DFT results

DFT-PBEsol gives NiAgCu in P3m1, No. 156 a density of states within about 0.2 eV of the Fermi level of 0.628 states/eV per atom, a spin polarisation near the Fermi level of -18.92 % and a largest spin moment on one atom of 0.198 μB. DFT-PBEsol predicts that CuSiSb2 in P4/mmm, No. 123 (under an applied pressure of 2 GPa) has a lattice constant a of 3.243 Å, a lattice constant c of 7.244 Å, a density of 7.307 g/cm³, a mean distance to the nearest neighbour of 2.894 Å, a shortest distance from Sb to its first shell of neighbours of 2.866 Å and a longest distance from Sb to its first shell of neighbours of 3.438 Å. DFT-PBEsol predicts that δ-AuSn (ε_[1-100] = +2%, uniaxial) has a volume of 23.3 Å³/atom. In experiments on unstrained AuSn (P63/mmc), the volume is 22.35 Å³/atom (diffraction). DFT-PBEsol gives Sc5In2N7 in C2/m, No. 12 (under biaxial strain of -0.8% in the (010) plane) a lattice constant a of 13.83 Å, a lattice constant b of 3.221 Å, a lattice constant c of 7.726 Å, a density of 5.745 g/cm³, a mean distance to the nearest neighbour of 2.216 Å and a shortest distance from Sc to its first shell of neighbours of 2.200 Å. DFT-PBE predicts that CaLi2 in Fd-3m (at 1.5 GPa) has a volume of 25.5 Å³/atom. As measured, CaLi2 (Fd-3m) at ambient pressure has a volume of 28.94 Å³/atom (diffraction). DFT-PBEsol predicts that WReO6 in P4/mmm, No. 123 has a density of states within about 0.2 eV of the Fermi level of 0.166 states/eV per atom. DFT-r2SCAN predicts that Ga3PAs2 in P3m1 (+1.5% biaxial strain in the (0001) plane, other dimensions held) has a theoretical band gap of 0.82 eV. DFT-PBEsol gives TiWN2 in R-3m, No. 166 (under an applied pressure of 6 GPa) a volume of 9.5 Å³/atom. DFT-HSE06 gives TeMoO6 in I4/m, No. 87 a theoretical band gap of 1.94 eV. DFT-PBEsol gives WCrO4 in Cmmm a magnetic moment of 0.00 μB/atom. PET-MAD-S 1.6 (machine-learned potential) gives ordered Mo0.25W0.75 in Ama2, No. 40 a formation energy of 0.11 eV/atom. TPSS predicts that W2MoS9 in Cmmm, No. 65 has a volume of 28.0 Å³/atom. DFT-PBEsol predicts that Mg2Ge2N3Cl3 in R3, No. 146 has a hole mass (harmonic mean over directions) of 1.329 m_e. HSE06@PBE predicts that InP3O9 in Cc, No. 9 (under biaxial strain of -1.5% in the (001) plane) has a theoretical band gap of 6.73 eV. In the lab, unstrained InP3O9 (phase not stated) shows a band gap of 5.6 eV. Vashishta (force field) predicts that ZB InP (under biaxial strain of -2% in the (001) plane) has a lowest optical phonon at the zone centre (negative if imaginary) of 332.1 cm⁻¹. PBE0 predicts that In2NbSbO8 in Cm, No. 8 has a theoretical band gap of 4.37 eV.